DFT results

Mg3 S2 Se1 (No. 160) by r²SCAN → volume 23.8 Å³ per atom
Rh5 Ta3 (No. 65) by r²SCAN → volume 15.2 Å³ per atom
BaMgZn2Al2 (P-3m1) by GAM → volume 22.8 Å³ per atom
GaNbO4 (I-4) by PBEsol → volume 25.0 Å³ per atom [experiment: GaNbO4 (C2): volume 12.59 Å³/atom (diffraction)]
Au1 In1 Zr1 (No. 216) by HSE06 → volume 22.4 Å³ per atom
Hg3 S6 Se1 Zn4 (No. 160), 1 GPa by Stillinger-Weber (force field) → volume 22.0 Å³ per atom
Al1 Cu2 Rh1 (No. 123) by PBEsol → volume 12.4 Å³ per atom
Ag2Ga2S3Te (C2), -0.75% biaxial strain in the (010) plane by PET-OMat-S (machine-learned potential) → volume 24.1 Å³ per atom
3C-silver, +1.6% uniaxial deformation along [111] by SCAN → volume 17.1 Å³ per atom [experiment: unstrained Ag (Fm-3m): volume 17.06 Å³/atom (diffraction)]
lithium fluorosulfonate (LiSO$_3$F) (No. 12), (001) in-plane biaxial strain of +0.75% by CHGNet 0.3.0+D3(BJ) (machine-learned potential) → volume 12.4 Å³ per atom [experiment: unstrained LiSO3F (C2/m): volume 13.50 Å³/atom (diffraction)]
Ba4 Ge2 S7 Se1 (No. 1) by r²SCAN → volume 28.5 Å³ per atom
In3 Pd1 (No. 63) by SG4 (remark: doubtful: it relaxed to a cell whose proportions differ from the given one's by over 8%) → volume 22.6 Å³ per atom
CaCd3F8 (Pm-3m) by r²SCAN → volume 13.1 Å³ per atom
Ga2TeS (R3m), at 1 GPa by r²SCAN+D3(BJ) → volume 25.0 Å³ per atom
Al1 In1 Se2 (No. 12) by PBEsol → volume 28.2 Å³ per atom
Pb4 Se2 Sn1 Te3 (No. 160), (0001) in-plane biaxial strain of -4.5% by MACE-MPA-0 (machine-learned potential) → volume 31.3 Å³ per atom